First-principles data

formula	space group	system	functional	remark	result	observed
monoclinic SnPtS2Se2	#6	free-standing 2D crystal, 1 layer	HSE06	doubtful	EA 4.77 eV	-
SnSiO4	P21	-	LDA	-	ΔE_f -2.25 eV per atom	-
(001) orthorhombic Hf-Zr-Mo-Pb compound Hf2ZrMoPb2 surface	#71	7.6 Å film	r²SCAN+SOC	-	average DOS within approximately ±0.2 eV of the Fermi level 0.538 states/eV per atom	-
(001) tetragonal scheelite BVO surface	-	5.8 Å film	LDA	-	ionization potential (IP) 7.58 eV	-
(100) orthorhombic Cu-Mn-Sn compound Cu2MnSn surface	#40	8.5 Å film	PBE	not the ground state; doubtful: it includes the strain energy of another functional's geometry	γ_surf 0.98 J/m2	-
MgCd2Zn3O6	P3m1	In substituting for Cd (site 2 of 2), 1 in 6	PBE	doubtful	ΔE_sub -0.85 eV	-
hexagonal tungsten molybdenum sulfide (W3MoS8)	#187	neutral Mo on the W site (Mo_W) (site 1 of 2), 48-atom cell	PBE+D3(BJ)	-	average outward relaxation of the first-neighbor shell around the defect -0.002 angstrom; maximum host-atom displacement 0.005 angstrom	-
monoclinic Bi2Sb2STe5	#8	-	r2SCAN	doubtful: the gap is so narrow that the bands may be inverted	CBM effective mass 0.20 m_0	-
monoclinic gallium aluminum arsenide (Ga4AlAs5)	#8	neutral As vacancy (V_As) (site 3 of 5), 30-atom cell, from the pure elements	LDA	-	formation energy 3.62 eV	-
Hf4SeS3Te4	-	neutral Se on the Te site (Se_Te) (site 1 of 2) in a sheet, 36-atom cell, from the pure elements	MACE-MPA-0 (machine-learned potential)	-	formation energy -0.70 eV	-
chalcopyrite copper gallium selenide	-	-	PBE	-	volume per atom 22.8 Å³/atom	volume = 21.76 Å³/atom (293 K, diffraction)
monoclinic platinum palladium telluride (PtPdTe4)	#14	(010) surface, 9.9 Å film	HSE06	-	work function 4.68 eV	-
tetragonal LaSi2NbO8	#119	-	PBEsol	-	ΔE_f -2.88 eV per atom	-
Zn3Pb	Pm-3m	-	MACE-MPA-0 (machine-learned potential)	-	ω_max(Γ) of the simulation cell 96.42 cm⁻¹	-
cubic bismuth antimonide (Bi3Sb)	#225	-	PET-OMat-S (machine-learned potential)	-	ΔE_f 0.23 eV per atom	-
tetragonal SnP (tin monophosphide)	#107	(100) surface, 5.8 Å film	PBE	-	work function 4.76 eV	-
NbN	Fm-3m	-	PBEsol	-	average DOS within approximately ±0.4 eV of the Fermi level 0.458 states/eV per atom	-
orthorhombic Pd2GeSi	#31	Ga at the Ge position (Ga_Ge), 25% Ga	PBE	-	a 3.431 angstrom; b 5.819 angstrom; c-axis length 6.303 angstrom; doped-site bond distance d_avg, averaged over the 8 nearest neighbours 2.683 angstrom; ΔV/V (per-atom volumes) -0.512 %	-
TaMoS2Se2	P3m1	neutral Ta vacancy, 24-atom cell, from the pure elements	LDA	doubtful: it includes the strain energy of another functional's geometry	formation energy 4.59 eV	-
Li4AlGa3O8	C2	-	PBE	-	volume per atom 11.4 Å³/atom	-
(001) face-centered cubic nickel surface	-	3.5 Å film	PBE	-	work function 5.02 eV	work function = 5.22 eV ((001) face)
Bi2Sb2SeTe2S3	-	Si at the Sb position (Si_Sb) (3-fold site) in a sheet, 25% Si	PBE	-	thickness excluding van der Waals radii 7.289 angstrom; average distance from the dopant atom to the nearest neighboring atom 2.195 angstrom; ΔA_atom/A_atom -1.098 %	-
tetragonal Cd2SSe	#129	As at the S position (As_S), 1 in 8	rVV10	-	average DOS within approximately ±0.4 eV of the Fermi level 0.318 states/eV per atom	-
tetragonal silver aluminum gallium telluride (Ag2AlGaTe4)	#82	neutral Ag vacancy (V_Ag) (site 2 of 2), 32-atom cell	PBE	-	average outward relaxation of the first-neighbor shell around the defect -0.197 angstrom; maximum host-atom displacement 0.214 angstrom	-
trigonal Al6AsP2Sb3	#157	-	LDA	doubtful: it includes the strain energy of another functional's geometry	mixing enthalpy with respect to P3m1 Al2AsSb and P3m1 Al2PSb -1.126 meV atom⁻¹	-
hexagonal BN (boron nitride)	#187	-	r²SCAN+rVV10	-	volume per atom 8.8 Å³/atom	BN (F-43m): volume = 5.91 Å³/atom (diffraction)
Nb5Te4	I4/m	(001) surface, 7.3 Å film	PBEsol	-	work function 4.19 eV	-
trigonal selenium	-	Sb substitutional (Sb_Se), 5.56% Sb	r2SCAN	-	theoretical electronic gap between occupied and empty levels 0.000 eV	-
(010) orthorhombic GeSiO4 surface	#65	9.3 Å film	PBE+D3	-	EA 5.69 eV	-
tetragonal potassium lithium telluride (KLiTe)	#129	neutral O in an interstitial position (O_i), under -1% of biaxial strain in the (001) plane, 24-atom cell	PBE0@PBE	-	theoretical max. energy gap near E_F 3.423 eV; theoretical electronic gap between occupied and empty levels 3.423 eV	-
(001) tetragonal Ti-Ag compound Ti2Ag surface	#139	6.0 Å film	PBE	-	average DOS within approximately ±0.2 eV of the Fermi level 2.358 states/eV per atom	-
zinc-blende CdS	F-43m	-	PBEsol	doubtful	low-frequency dielectric constant 10.2	CdS (P63mc): static permittivity = 9.53 (single crystal, SAW substrate)